First-principles data

Nb2BaO6 in No. 55 / r²SCAN / V/N: 14 A^3/atom [experimental value: Nb2BaO6 (P21/c): volume = 13.86 Å³/atom (diffraction)]
A-site-ordered perovskite Fe4Cu3SrO12(310) / r²SCAN / γ_surf: 1.2 J m-2
Ga4In2O9 in No. 12 / HSE06 / computed smallest direct gap: 3.62 eV
Mn2ThGe2 in No. 139 / r²SCAN / ΔEf: -0.6 eV/atom
InMgAgTe3 in No. 20 / r2SCAN+rVV10 / total magnetic moment per atom: 0.0 μB/atom
Sm3ErO6 in Ia-3 / r²SCAN / ΔEf: -3.8 eV/atom
cubic CsMnF3 in Pm-3m / r2SCAN+U / V/N: 16 A^3/atom
IrAuSe4 in No. 10 / r2SCAN+rVV10 / ΔEf: -0.3 eV/atom
IrB in P-6m2, interstitial F / r²SCAN / volume occupied by a single inserted F atom: 18.8 Å³ / total magnetic moment of the cell with one extra F atom relative to the pristine cell: 0.00 Bohr magnetons
InZn2CuSe4 in No. 121, neutral vacant Se site (Va_Se) / r2SCANh / M_tot(with vacancy) − M_tot(pristine): 0.00 Bohr magnetons
Rh5V2Ge in No. 123 / r²SCAN / ΔEf: -0.4 eV/atom
SnGaInO5 in No. 10 / derived from HSE06, and from the study of doping limits (r2SCAN+rVV10, against HSE06's band edges) / width of the Fermi-level window between the doping limits: 1.15 eV
YSc2O4 in Pm, (001) surface / r²SCAN (remark: on the first side of (001), next to Sc and Y) / adsorption energy ΔE_ads of H2 dissociated into neighboring fragments, calculated with r2SCAN: -2.09 eV
Mg5Sr in No. 51, H at an interstitial site (H_i) / r²SCAN / binding energy Eb of one inserted H atom: 0.26 eV / volume occupied by a single inserted H atom: 1.8 Å³ / total magnetic moment of the cell with one extra H atom relative to the pristine cell: 0.00 Bohr magnetons
Ta3Bi7O18 in No. 1 / r²SCAN / ρ: 9.28 g/cm^3 / decomposition energy (negative if stable): 3 meV/atom / E_coh: 5.27 eV/atom [experimental value: Ta3Bi7O18 (phase not stated): density = 9.395 g/cm³ (from XRD lattice parameters)]
ZnSbO3 in R3, (11-20) surface / band alignment in G0W0 (on r2SCAN's bands) (remark: from the mean of two faces 0.6 eV apart) / quasiparticle ionisation energy (IE) from G_0W_0: 6.71 eV / one-shot GW electron affinity at the most stable facet: 4.12 eV
bismuthinite (Bi2S3) in Pnma / r2SCAN+rVV10 / shear modulus G: 19 GPa / Young's modulus: 49 GPa [experimental value: Young's modulus = 41.5 GPa]
Zr2As3Se(001) in No. 129 / r²SCAN / γ_surf: 0.3 J m-2
X1-La2SiO5 / derived from HSE06, and from the study of self-trapping (r2SCAN, with the carrier's self-interaction removed), with any spin-orbit correction / computed energy gap, corrected for any spin-orbit coupling, minus the depth of the self-trapped hole (STH) state measured from the VBM: 4.56 eV
Ti3SiN in No. 63 / the RPA on formation and cohesion (on r2SCAN's orbitals) / atomisation energy per atom within the random phase approximation (RPA): 5.78 eV/atom
Ti3Hf2Si4(001) in No. 92 / r²SCAN / γ_surf: 2.4 J m-2
Pd4Pt3 in C2/m / r²SCAN / V/N: 15 A^3/atom
AgGe2Sb3 in No. 9 / r2SCAN+rVV10 / equilibrium crystal shape (ECS) elongation: 1.13 / Wulff shape flatness: 1.08 / percentage area of the main crystallographic form in the equilibrium habit: 23 % / mean specific surface energy of the Wulff polyhedron: 0.571 J m-2 / formation energy of a 5-nanometer particle: 0.275 eV/atom / sphericity Ψ of the equilibrium particle shape: 0.95
GaCuZr in No. 194 / r²SCAN / bulk modulus K: 132 GPa